Simulation summary

| crystal | symmetry | system | experiment | theory | remark | result |
|---|---|---|---|---|---|---|
| cubic intermetallic MgAu₄Sn | F4̄3m | - | - | HISS+SOC | - | atomic volume 20 Å³ per atom |
| orthorhombic discandium carbide | Pnnm | - | - | HSE06 | doubtful: it includes the strain energy of another functional's geometry | E_form -0.5 eV atom⁻¹ |
| Ta2PdRh3Al2 | I4mm | - | - | PET-OMAD-S (machine-learned potential) | - | polycrystalline shear wave velocity 2.888 km/s; θD from elastic constants 394.5 K |
| rhombohedral yttrium carbide (YC₆) | R3̄m | - | - | vdW-DF3-opt1 | - | E_form -0.1 eV atom⁻¹ |
| orthorhombic ordered BaS₀.₂Se₀.₈ | Immm | - | - | HSE06 | - | calculated bandgap energy 2.9 eV |
| monoclinic ordered Cd₀.₂₅Zn₀.₇₅Se₀.₅Te₀.₅ | Pm | (010) plane strained biaxially by -2.4% | - | SOGGA | - | strain energy per atom 9.596 meV per atom; ⟨σ∥⟩ (tension positive) -2.336 GPa |
| orthorhombic thallium oxychloride | Pmmn | - | - | HSE06+D3(BJ) | - | atomic volume 20 Å³ per atom |
| SrGaB2S6 | R-3 | - | - | SevenNet-0 (machine-learned potential) | - | Hill shear modulus 10.01 GPa; E_VRH 27.99 GPa; single-crystal elastic constant C11 69.51 GPa; single-crystal elastic constant C12 48.43 GPa; single-crystal elastic constant C13 33.33 GPa; single-crystal elastic constant C33 54.26 GPa |
| orthorhombic intermetallic TaNb₂Au₆Ga₃ | Cmmm | - | - | MACE-MPA-0 (machine-learned potential) | - | E_form -0.1 eV atom⁻¹ |
| rhombohedral ordered Mg₀.₅Zn₀.₅S₀.₅Se₀.₅ | R3m | (101̄0) plane strained biaxially by +3% | - | LDA | - | atomic volume 23 Å³ per atom |
| Li2RhO2F | P-3m1 | - | - | SCAN+rVV10 | - | atomic volume 9 Å³ per atom |
| monoclinic magnesium pyrovanadate | C2/m | - | - | r2SCAN | - | harmonic mean of the directional hole effective masses 2.088 mₑ; Hill shear modulus 48.27 GPa; E_VRH 127.7 GPa; Poisson's ratio νH in the Hill approximation 0.323; polycrystalline longitudinal elastic wave velocity vl 7.479 km/s |
| L12 Mn₃Ge | - | - | ordered moment 0.87 μB (powder, for Mn, saturation magnetisation per Mn) | mBEEF | - | electronic DOS in a window of about ±0.2 eV centered on the Fermi energy 0.860 states/eV per atom; mean magnitude of the group velocity on the Fermi surface 1.573 10⁵ m/s; spin polarisation of the electronic states near the Fermi level -77.99 %; largest atomic spin magnetic moment 2.373 μ_B |
| IrRh2Ga3 | P4/mmm | - | - | PET-OMat-S (machine-learned potential) | - | bulk modulus B 187 GPa |
| monoclinic tin(IV) chloride | C2/c | pressurized to 3 GPa | - | LDA | - | calculated bandgap energy 2.7 eV |
| rhombohedral magnesium tin selenide (MgSn₄Se₅) | R3̄m | - | - | PET-OMat-S (machine-learned potential) | - | Hill shear modulus 22.95 GPa; E_VRH 59.60 GPa; single-crystal elastic constant C11 73.78 GPa; single-crystal elastic constant C12 29.72 GPa; single-crystal elastic constant C13 40.96 GPa; single-crystal elastic constant C33 73.84 GPa |